Calculated properties

- TaPt2 (space group Immm): HSE06 calculated Eg 0.00 eV
- Ba2CdSb2 (space group Cmc21), neutral Ba vacancy (7-fold site), 30-atom cell, from the pure elements: HSE06 (remark: doubtful: it includes the strain energy of another functional's geometry) defect formation enthalpy ΔHf 4.55 eV
- Cu3 S3 Ta1 Te1 (space group R3m, no. 160), substitutional Mn on the Cu site, substituted fraction x = 1/12: r2SCAN total magnetization of the cell 4 Bohr magnetons, maximum atom-resolved spin moment 3.767 Bohr magnetons
- LaFe (space group P63/mmc), neutral La vacancy, 32-atom cell, Fe-rich: SevenNet-l3i5 (machine-learned potential) (remark: doubtful: it relaxed to a cell whose proportions differ from the given one's by over 8%) defect formation enthalpy ΔHf 1.81 eV
- Sc2InN3 (space group P4/mmm), Se substituting for N (next to 1 In and 5 Sc), 1 in 24: r2SCAN substitution energy 3.00 eV
- intermetallic La₉Ga₄(101) surface (space group I4/m, no. 87), d_slab = 9.3 Å: r2SCAN WF 2.46 eV
- Se1 Te2 (space group P6₃mc, no. 186): LDA (VWN) CBM effective mass 0.09 m₀
- S1 Se1 Sn1 (space group P2/m, no. 10): PET-OMat-S+D3(BJ) (machine-learned potential) cell volume per atom 24.3 Å3/atom
- B20 RuGe (space group P2₁3, no. 198): HSE06 calculated Eg 0.64 eV; vs experiment: band gap = 0.15 eV (B20 cubic, ceramic, electrical resistivity)
- rock-salt tin selenide (space group Fm3̄m, no. 225), substitutional Hf on the Sn site, 3.7% Hf-doped: r2SCAN (remark: doubtful) total magnetization of the cell 0.041 Bohr magnetons
- Y₂ScAs₂ (yttrium scandium arsenide) (space group P4/mbm, no. 127): r2SCAN lattice parameter a 7.551 Å, c-axis length 3.988 Å
- As3 Ga1 In3 P1(010) surface (space group Cm, no. 8), d_slab = 6.3 Å: HSE06 mean NN distance 2.508 Å, distance between the top and bottom atomic planes of the slab 4.851 Å, minimum atomic pair distance r_min 2.330 Å